First-principles data

RPBE run on rock-salt hafnium monocarbide, -1% biaxial strain parallel to (001) finished: volume per atom = 12.6 Å³ per atom
rev-vdW-DF2 run on SnCuO₂ (P4mm), -1.2% biaxial strain parallel to (001) finished: volume per atom = 16.1 Å³ per atom
DFT (PBEsol) run on HgCaF₃ (R3c) finished: volume per atom = 16.4 Å³ per atom
Stillinger-Weber (force field) run on ordered HgSe₀.₈Te₀.₂ (I-4m2) finished: volume per atom = 29.2 Å³ per atom
MACE-MPA-0 (machine-learned potential) run on NbYC₂ (R-3m) finished: volume per atom = 13.4 Å³ per atom
DFT (r2SCAN) run on ordered Mg₀.₅Zn₀.₅O (P3m1) finished: volume per atom = 11.8 Å³ per atom
DFT (PBE) run on L12 FeNi₃ finished: volume per atom = 11.1 Å³ per atom [experiment: volume = 11.14 Å³/atom (diffraction)]
PET-OMat-S (machine-learned potential) run on NaCrO₂ (sodium chromium oxide) (C2/m) finished: volume per atom = 10.7 Å³ per atom
rev-vdW-DF2 run on AlBN₂ (Amm2), 1 GPa finished: volume per atom = 9.6 Å³ per atom
GFN1-xTB (tight binding) run on Pt₇Ga (Fm-3m) finished: volume per atom = 16.5 Å³ per atom
DFT (PBE) run on Mg₂Si (dimagnesium silicide) (Fm-3m) finished: volume per atom = 21.4 Å³ per atom [experiment: volume = 21.22 Å³/atom (diffraction)]
MACE-MPA-0 (machine-learned potential) run on Mo2PtCo (P3m1) finished: volume per atom = 14.4 Å³ per atom
PET-OMat-S (machine-learned potential) run on CuCdS₂ (R3m) finished: volume per atom = 21.5 Å³ per atom
SevenNet-l3i5 (machine-learned potential) run on Al₂Zr₅C₃ (R-3m) finished: volume per atom = 16.7 Å³ per atom
PET-MAD-S 1.6+D3(BJ) (machine-learned potential) run on ZnCdAsI (P3m1) finished: volume per atom = 28.8 Å³ per atom
DFT (r2SCAN) run on PdPtTe₂S₂ (P2/m) finished: volume per atom = 22.6 Å³ per atom
DFT (LDA) run on ordered In₀.₅Ga₀.₅P₀.₇₅As₀.₂₅ (Pmm2) finished: volume per atom = 22.8 Å³ per atom
DFT (PBEsol) run on ordered Li₄Si₀.₅Ge₀.₅O₄ (Amm2) finished: volume per atom = 9.3 Å³ per atom
DFT (PBEsol) run on PdCs₂I₆ (I4/mmm), +1% biaxial strain parallel to (001) finished: volume per atom = 39.9 Å³ per atom
DFT (PBEsol) run on Co₂Mn₂N (P4/mmm), -1% biaxial strain parallel to (110) finished: volume per atom = 10.0 Å³ per atom
GFN1-xTB (tight binding) run on HfSi₂N₄ (R3m), -1% biaxial strain parallel to (11-20) finished: volume per atom = 10.0 Å³ per atom
DFT (r2SCAN) run on Na₂O (disodium oxide) (Pn-3m) finished: volume per atom = 20.7 Å³ per atom [experiment: Na2O (Fm-3m): volume = 14.25 Å³/atom (diffraction)]
revPBE run on YGaN2 (P3m1) finished: volume per atom = 15.6 Å³ per atom
MACE-MPA-0 (machine-learned potential) run on ordered CdZr₀.₅Ti₀.₅O₂S (I4mm) finished: volume per atom = 16.6 Å³ per atom
DFT (PBE) run on GaNbO₄ (gallium orthoniobate) (Pmc2₁) finished: volume per atom = 12.7 Å³ per atom [experiment: GaNbO4 (C2): volume = 12.59 Å³/atom (diffraction)]
DFT (PBEsol) run on PbSnCdSe3 (I4mm), at 8 GPa finished: volume per atom = 23.2 Å³ per atom
r2SCAN+rVV10 run on HfSiC2 (P-4m2) finished: volume per atom = 13.0 Å³ per atom
DFT (PBE) run on NaCl-type scandium monosulphide, +4.5% biaxial strain parallel to (111) finished: volume per atom = 18.6 Å³ per atom [experiment: unstrained ScS (Fm-3m): volume = 17.23 Å³/atom (diffraction)]
MACE-MPA-0 (machine-learned potential) run on NaBiSn2O6 (P4mm) finished: volume per atom = 14.0 Å³ per atom
DFT (PBE) run on ordered Zr₀.₅Ti₀.₅Ge (R-3m) finished: volume per atom = 19.0 Å³ per atom
PET-OMat-S (machine-learned potential) run on PdSi (palladium monosilicide) (P4/nmm) finished: volume per atom = 14.4 Å³ per atom [experiment: PdSi (Pnma): volume = 14.65 Å³/atom (diffraction)]
MACE-MPA-0 (machine-learned potential) run on ordered Ga₀.₅Al₀.₅Sb₀.₂₅As₀.₇₅ (Cm), +1.5% biaxial strain parallel to (010) finished: volume per atom = 25.4 Å³ per atom